We ran DFT (PBE) on Cu3Au-type NbIr3 and found that its mean atomic volume is 15.0 Å³/atom. In the lab, it shows a volume of 14.72 Å³/atom (diffraction).

When tetragonal ordered Mg0.5Zn0.5O (I-42d, #122) is calculated with r2SCAN meta-GGA, the calculated band-gap energy is 2.57 eV. When Mg0.5Zn0.5O (alloy, P63mc) is measured, the band gap is 4.5 eV (film).

We ran PET-OMat-S (machine-learned potential) on rhombohedral Y2ScAlN4 (R-3m, #166) and found that its mean atomic volume is 12.3 Å³/atom.

We ran DFT (PBE) on rhombohedral Sb (-2% (10-10) biaxial strain) (remark: doubtful) and found that its DOS within ~0.2 eV of E_F is 0.108 states/eV per atom and its ⟨ρλ⟩ (orientational average) is 67.45 10⁻¹⁶ Ω m².

We ran PW91 on rhombohedral ordered Sc0.5In0.5N (R3m, #160) and found that its direction-averaged hole mass m_h (harmonic mean) is 0.931 mₑ.

We ran PBE0 on zinc-blende GaAs (F-43m) (at 1 GPa) and found that its calculated smallest valence-to-conduction band gap at the same k-point is 2.049 eV. In experiments on GaAs (zincblende, F-43m) at ambient pressure, the band gap is 1.43 eV.

We ran HSE06@PBE on zincblende InP (+1.5% (111) biaxial strain) and found that its calculated band-gap energy is 1.08 eV. In experiments on unstrained InP (cubic (-43m), F-43m), the band gap is 1.35 eV.

We ran PET-OMat-S (machine-learned potential) on wurtzite MgS and found that its mean atomic volume is 23.1 Å³/atom. Experiment gives MgS (Fm-3m) a volume of 17.61 Å³/atom (diffraction).